Simulation summary

With DFT-PBEsol, we obtain for KZn4SnAs2 in R-3m an average volume per atom of 22 Å³/atom.

When PbI2 (P-3m1) is measured, the static permittivity is 20.8. Calculations on PbI2 in Fm-3m with r2SCAN+rVV10 yield an εs of 52.

Calculations on delafossite CuInO₂ with DFT-r2SCAN yield a calculated Kane energy at the minimum direct band gap of 0.00 eV.

Calculations on the Yb-Cu compound YbCu in Cmcm with DFT-r2SCAN yield a magnetic moment of 0.0 μB/atom.

Calculations on ScNbS4 in P2 with DFT-r2SCAN yield an average volume per atom of 22 Å³/atom.

With phonons alone in r2SCAN, at 300 K, we obtain for the Hf-Cu-Be compound HfCu₂Be₃ in P6/mmm a mean free path of conduction electrons at 300 K with the r2SCAN meta-GGA of 9.3 nm.

Calculations on ScTiC₂ (scandium titanium carbide) in R3̄m (wavelength: 633, thickness: 10) with PBEsol, for the best-conducting or the mean polarisation (remark: above a zero of ε1 at 3.25 eV that is too damped to count) yield a lowest plasmon energy for the electric field along the most conductive direction or averaged over directions of 11.60 eV.

With r2SCAN+rVV10, we obtain for C1 Ca1 I3 N1 S1 in P2₁ a magnetic moment of 0.0 μB/atom.

As measured, SiO2 (P42/mnm) has a shear modulus of 220 GPa (stishovite (rutile structure), 298 K, isotropic average) and a Young's modulus of 536.2 GPa (stishovite). Calculations on stishovite (SiO₂) with DFT-r2SCAN yield a rigidity modulus of 226 GPa and a Young's modulus of 546 GPa.

With DFT-r2SCAN, we obtain for La4 O5 Se1 in P3̄m1 a calculated band gap Eg of 2.9 eV.

Calculations on Ba₃Pb₅S₈ (barium lead sulfide) in P1 with r2SCAN+rVV10 yield a magnetic moment of 0.0 μB/atom.

Experimentally, Ge2 Se3 (amorphous) has an optical gap of 1.8 eV. Calculations on Ge2 Se3 in Cmc2₁ with HSE06 with spin-orbit coupling yield a calculated band gap Eg of 1.4 eV.

Calculations on Cl1 In1 S1 in R3m with DFT-r2SCAN (remark: or more) yield a mh* along the heaviest direction of 50 m₀.

With DFT-r2SCAN, we obtain for SrSnSe₂ (strontium tin selenide) in R3̄m a magnetic moment of 0.0 μB/atom.

In the lab, Na2Te (Fm-3m) shows a formation enthalpy of -351.3 kJ/mol, or -1.214 eV/atom (298 K). With r2SCAN+rVV10, we obtain for antifluorite Na₂Te an enthalpy of formation of -1.1 eV per atom.

With r2SCAN+rVV10, we obtain for In2 Li1 P1 S2 in I4̄m2 a calculated Kane energy at the minimum direct band gap of 4.20 eV.

With DFT-r2SCAN, we obtain for AgNO₃·H₂O in C2 a calculated band gap Eg of 2.2 eV.

Experimentally, AgPO3 (P21/c) has a volume of 13.24 Å³/atom (293 K, diffraction). With r2SCAN+rVV10, we obtain for AgPO3 in C2221 (no spin) an average volume per atom of 15 Å³/atom.

Calculations on GaAlSb2 in I-42d with a calculation of effective masses (r2SCAN on HSE06's structure, without spin-orbit coupling) yield a lowest hole effective mass in any crystal direction of 0.33 m₀, a mh* along the heaviest direction of 0.33 m₀, a separation ΔE between the top valence band and the next lower band at the hole band edge of 0.01 eV, a closest approach in energy of the next band to the lowest conduction band in the vicinity of the CBM of 0.00 eV, a smallest separation ΔE_min to the next band for near-edge hole states of 0.00 eV and a r2SCAN mean effective mass m* of the heavier carrier type of 0.33 m₀.

Calculations on Tl2Bi2SnO6 in P-3 with r2SCAN+rVV10 yield an average volume per atom of 19 Å³/atom.

With r2SCAN+rVV10, we obtain for TlSnF₃ (thallium tin fluoride) in Amm2 an enthalpy of formation of -2.2 eV per atom.

Calculations on Mg₃GaN (magnesium gallium nitride) in Pm3̄m with isotropic Eliashberg theory in PBEsol yield a superconducting Tc within the isotropic approximation to Eliashberg theory of 0.0 K.

With DFT-r2SCAN, we obtain for K2 O3 S1 in P3̄m1 a magnetic moment of 0.0 μB/atom.

Calculations on MnSiP in C2/m with DFT-r2SCAN yield a magnetic moment of 0.0 μB/atom.